| Crystal | Symmetry | Case | Theory | Remark | Result | measured |
|---|---|---|---|---|---|---|
| orthorhombic Cu₂ZnGeSe₂S₂ | Pmn2₁ | - | r2SCANh | without LO-TO splitting | maximum zone-center phonon frequency (no LO-TO splitting) 377 cm-1 | - |
| Sr2CaWO6 | Pmmn | - | HSE06 | - | calculated E_g^dir 4.34 eV; calculated band gap with SOC 4.31 eV | Sr2CaWO6 (P21/c): optical gap = 3.6 eV (at room temperature, from the onset of optical absorption); Sr2CaWO6 (double perovskite, P21/c): band gap = 3.51 eV (powder, optical gap quoted from earlier work) |
| rhombohedral V₃MoO₆ | R3 | - | an independent-particle absorption spectrum (r2SCAN, shifted to HSE06's gap) | - | independent-particle birefringence Δn in the long-wavelength limit 0.769; independent-particle refractive index in the long-wavelength limit 3.31; high-frequency dielectric constant ε_∞ in the independent-particle approximation 10.97; photovoltaic efficiency limit for an absorber thickness of 50 nm 21.7 %; calculated energy of the absorption threshold above the fundamental gap 0.27 eV | - |
| triclinic PrP₃O₉·5H₂O | P1̄ | - | r2SCAN+rVV10 | - | average volume per atom 10.2 A^3/atom | - |
| antiperovskite Ca₃SnO | Pm3̄m | - | r2SCAN | - | formation energy per atom -1.81 eV per atom | - |
| tetragonal Ga₂SiS | I4̄2d | temperature: 900, bands: hse06, carriers: holes, doping: 19 | strained cells' levels (r2SCAN, without spin-orbit coupling) | - | valence-band deformation potential 1.2 eV | - |
| trigonal La₂Al₇ | P3̄m1 | - | r2SCAN | - | defect-free London length λ_L calculated with r2SCAN, including the spin-orbit correction if any 60 nm; r2SCAN superconducting coherence length in the clean limit, including any spin-orbit correction 2069 nm; λ_ep⟨(ħω)²⟩ in r²SCAN, including any correction for spin–orbit coupling 207 meV²; logarithmic moment ω_log of the Eliashberg spectral function at the r2SCAN level, after any spin-orbit correction 18.3 meV; thermodynamic critical magnetic field at 0 K 2 mT | - |
| SrTh2Te5 | I4/mcm | - | r2SCAN+rVV10 | - | bulk modulus B 44 GPa | - |
| AlSb | - | - | r2SCAN | - | ρ_calc 4.19 g/cm³; ΔE vs. competing phases -266 meV/atom; cohesive energy (E_coh) 3.33 eV per atom | density = 4.26 g/cm³ (cubic, 298 K), cohesive energy = 3.6 eV per atom (enthalpy of atomisation) |
| InGeSe | R-3m | - | Boltzmann equation in the hybrid HSE06+D3 | - | highest-to-lowest directional ratio of lattice thermal conductivity κ_l at 300 K obtained by solving the BTE with HSE06 6.04; coherence fraction κ_C/κ_L at 300 K (HSE06, BTE) 0.34 %; average fractional linewidth Γ/ω at T = 300 K from the HSE06 phonon BTE 0.55 %; HSE06-BTE phonon thermal conductivity at 300 K, minimised over all directions 2.76 W/m·K; mean phonon thermal conductivity at 300 K from Boltzmann transport with the HSE06 hybrid functional 12.03 W/m·K; HSE06 mean lattice thermal conductivity κ_lat at 300 K including boundary scattering in 20 nm grains 2.854 W/m·K | - |
| Ba3AlP3 | Cmce | - | r2SCAN | - | formation energy per atom -1.24 eV per atom | - |
| monoclinic KBaBAs₂O₈ | Cc | - | HSE06 | - | calculated E_g^dir 6.16 eV; calculated band gap with SOC 6.13 eV | - |
| Gd2HgS4 | Fd-3m | - | r2SCAN | - | average volume per atom 26.2 A^3/atom | - |
| La2IrCu3 | Fmmm | - | r2SCAN | - | ρ_calc 8.77 g/cm³; ΔE vs. competing phases 35 meV/atom; cohesive energy (E_coh) 4.79 eV per atom; electronic density of states at the Fermi level N(E_F) 0.57 per eV per atom | - |
| orthorhombic K₂MnS₂ | Ibam | - | r2SCAN+rVV10 | - | ρ_calc 2.51 g/cm³; ΔE vs. competing phases -39 meV/atom; cohesive energy (E_coh) 3.64 eV per atom | - |
| cubic spinel CoFe₂O₄ | - | temperature: 300 | Boltzmann equation in r2SCAN+U | - | r2SCAN+U BTE mode-averaged phonon linewidth normalized by frequency at 300 K 1.68 %; coherence fraction κ_C/κ_L at 300 K (r2SCAN+U, BTE) 2.55 % | - |